YZn2 (Imma) was studied in SevenNet-0 (machine-learned potential), where its heat of formation equals -0.4 eV/atom. In the lab, it shows a formation enthalpy of -143.8 kJ/mol (powder, 298 K, zinc vapour pressure by dew point).
KTlS₅ (Cm) was studied in DFT (r2SCAN), where its heat of formation equals -0.5 eV/atom.
BeMg3Se2Te2 (Pmm2) was studied in DFT (r2SCAN), where its heat of formation equals -1.0 eV/atom.
PbZn₃Se₄ (P4̄3m) was studied in optB88-vdW, where its heat of formation equals -0.6 eV/atom.
Within DFT (r2SCAN), TiIrCoIn (F4̄3m) is found to have a heat of formation of -0.5 eV/atom.
ZnTa₃B₈ (P6/mmm) was studied in DFT (r2SCAN), where its heat of formation equals -0.4 eV/atom.
Within LAK, ZnIn₂GeO₆ (R3̄) (remark: doubtful: it includes the strain energy of another functional's geometry) is found to have a heat of formation of -1.8 eV/atom.
Within AM05, Ag2CdSiSe2S2 (Pc) (remark: doubtful: it includes the strain energy of another functional's geometry) is found to have a heat of formation of -0.4 eV/atom.
Within SevenNet-0 (machine-learned potential), Mg4Cd2TeSe5 (P1) is found to have a heat of formation of -1.0 eV/atom.
Within DFT (PBEsol), CuAu3Sb8 (C2/m) is found to have a heat of formation of 0.0 eV/atom.
IrPt3 (Pm-3m) was studied in hybrid DFT (HSE06) (remark: doubtful: it includes the strain energy of another functional's geometry), where its heat of formation equals 0.1 eV/atom.
Within vdW-DF-C09, LaIrAl₃ (I4mm) is found to have a heat of formation of -0.7 eV/atom.